DFT results

| compound | space group | system | lab value | functional | remark | result |
|---|---|---|---|---|---|---|
| La₃Ti₂N₃O₄ | I4̄m2 | - | - | PBEsol | - | m_e* 0.43 m0 |
| LiCuO₂ | C2/m | - | - | PBEsol | - | average volume per atom 9.3 Å³ per atom |
| 6H-SiC | P63mc | -0.8% biaxial strain in the (0001) plane | unstrained SiC (6H, P63mc): band gap = 3.0 eV (indirect) | HSE06 | - | calculated bandgap 2.93 eV |
| LiTiV₂O₆ | Cm | (100) plane strained biaxially by -2.4%, remaining dimensions unchanged | - | PBEsol | - | maximum local spin moment 1.357 μB; elastic strain energy 6.140 meV/atom; ⟨σ_∥⟩ (tension positive) -4.632 GPa |
| rock-salt ScN | Fm-3m | -1.5% biaxial strain in the (001) plane | unstrained ScN (Fm-3m): density = 4.298 g/cm³ (X-ray) | PBE | - | crystal density 4.375 g/cm^3; average nearest-neighbour interatomic distance 2.219 angstrom; d_min(N–first shell) 2.219 angstrom; maximum first-shell bond length around nitrogen 2.272 angstrom; lattice strain Δd/d_0 of the (001) planes 0.823 % |
| GeSe | - | sheet, +4.8% uniaxial strain along a shortest lattice vector, other dimensions held | - | PBEsol | without LO-TO splitting | top zone-centre optical mode 247 cm-1 |
| Ga₂Al₃P₂As₃ | Cm | - | - | MACE-MPA-0+D3(BJ) (machine-learned potential) | - | average volume per atom 21.7 Å³ per atom |
| Ge₂SiC | P4̄m2 | - | - | LAK | - | DOS near E_F (about ±0.2 eV) 0.018 states/eV per atom |
| Hg2SeS | P-4m2 | -3.6% biaxial strain in the (100) plane | - | SevenNet-l3i5 (machine-learned potential) | - | lowest ω_opt(Γ) (< 0 if imaginary) 14.10 cm-1 |
| HfVO₄ | P2₁ | (010) plane strained biaxially by +2% | - | PBEsol | - | DOS near E_F (about ±0.4 eV) 0.396 states/eV per atom; spin polarisation near the Fermi level 96.91 %; maximum local spin moment 0.992 μB |
| SrCaTi₂O₆ | I4̄2m | (001) plane strained biaxially by -2.4% | - | r2SCAN | doubtful | m_e* 0.91 m0 |
| TaW₂ReSe₈ | P6̄m2 | - | - | PET-OMat-S (machine-learned potential) | doubtful: it includes the strain energy of another functional's geometry | formation energy from the elements -0.47 eV atom⁻¹ |
| FeCo₆ | R3̄m | (0001) plane strained biaxially by -0.75% | - | PBEsol | - | DOS near E_F (about ±0.2 eV) 1.130 states/eV per atom; spin polarisation near the Fermi level -57.16 %; maximum local spin moment 2.156 μB; elastic strain energy 1.711 meV/atom; ⟨σ_∥⟩ (tension positive) -3.686 GPa |
| B₂NP | P6̄m2 | - | - | LDA | without LO-TO splitting | top zone-centre optical mode 1368 cm-1 |
| zircon-type ZrSiO₄ | - | (100) plane strained biaxially by +3% | unstrained ZrSiO4 (I41/amd): volume = 10.94 Å³/atom (diffraction) | PBE | - | average volume per atom 11.7 Å³ per atom |
| TiSiO4 | I41md | - | - | GLLB-SC | - | hole eff. mass (directional harmonic avg.) 2.213 m0 |
| NbMo₂S₃Se₃ | P3m1 | (0001) plane strained biaxially by +2.25%, remaining dimensions unchanged | - | TPSS | - | DOS near E_F (about ±0.2 eV) 0.297 states/eV per atom |
| high quartz (SiO₂) | - | - | SiO2 (P42/mnm): optical gap = 8.75 eV (single crystal, 290 K, optical absorption threshold) | PBE+D3(BJ) | - | calculated E_g (direct) 6.276 eV |
| Zn₂Sn₂P₃As | C2 | - | - | PBEsol+U | - | m_e* 0.06 m0 |
| CsPbBr₂Cl | P4/mmm | (110) plane strained biaxially by -1% | - | PBE | - | average volume per atom 41.1 Å³ per atom |
| LiAg | Pm3̄m | in the MgAg lattice | - | PBEsol | - | DOS near E_F (about ±0.2 eV) 0.294 states/eV per atom; average band velocity magnitude at E_F 10.10 10⁵ m/s |
| Hf₄ZrW₃C₈ | Cm | (001) plane strained biaxially by +1.2% | - | PBEsol | - | maximum first-shell bond length around tungsten 2.358 angstrom; lattice strain Δd/d_0 of the (001) planes -0.775 % |
| NbOs₂Al | Fm3̄m | - | - | PBEsol | - | lowest ω_opt(Γ) (< 0 if imaginary) 189.9 cm-1 |
| ordered Ge₀.₅Si₂.₅N₄ | I4̄ | (100) plane strained biaxially by +4.5% | - | r2SCAN | doubtful | hole eff. mass (directional harmonic avg.) 1.395 m0 |
| LiAgCl2 | R-3m | - | - | optB88-vdW | - | average volume per atom 19.6 Å³ per atom |
| Sr3Ti2SnO9 | P4/mmm | - | - | SevenNet-l3i5 (machine-learned potential) | - | average volume per atom 12.8 Å³ per atom |
| PdAuAgBi | R3̄m | at p = 5 GPa | - | PBEsol | - | DOS near E_F (about ±0.2 eV) 0.273 states/eV per atom |
| Ba₃HfTi₂O₉ | Cmm2 | - | - | PBE | - | m_e* 0.64 m0 |
| BaCaTi₂O₆ | P4/mmm | - | - | r2SCAN | - | a 3.931 angstrom; lattice parameter c 7.848 angstrom; crystal density 5.056 g/cm^3; average nearest-neighbour interatomic distance 2.107 angstrom; d_min(Ba–first shell) 2.779 angstrom; maximum first-shell bond length around barium 2.854 angstrom |
| CaIn₂ | P6₃/mmc | - | - | r2SCAN | - | average volume per atom 27.0 Å³ per atom |
| AgCrTe2 | P-3m1 | - | - | PET-OMat-S (machine-learned potential) | - | single-crystal elastic constant C44 11.54 GPa; isotropic Poisson ratio (VRH) 0.382; polycrystalline longitudinal sound velocity 3.276 km/s; S-wave velocity of the polycrystalline material 1.434 km/s; Debye characteristic temperature from elastic data 167.0 K |
| ordered GaP₀.₂₅As₀.₇₅ | Pm | at p = 2 GPa | GaP0.25As0.75 (alloy, F-43m): band gap = 1.72 eV (film, photoluminescence) | GW (G0W0@PBE) | - | calculated E_g (direct) 1.504 eV |